First-principles data

Task: estimate the r²SCAN result for Ni2NbAl (Fm-3m).
Answer: magnetic moment per atom 0.0 Bohr magnetons per atom

Q: What does r2SCAN+rVV10 give for La$_{2}$PdSe$_{4}$ (P4/mmm)?
A: The magnetic moment per atom is 0.0 Bohr magnetons per atom.

Q: What does r2SCAN+rVV10 give for Tl3PS4 (I-43m)?
A: The mean atomic volume is 27 Å3/atom.
When Tl3PS4 (Pnma) is measured, the volume is 26.53 Å³/atom (diffraction).

Q: What does r2SCAN+rVV10 give for Rb2CdCl4 (I4/mmm)?
A: The mean atomic volume is 31 Å3/atom.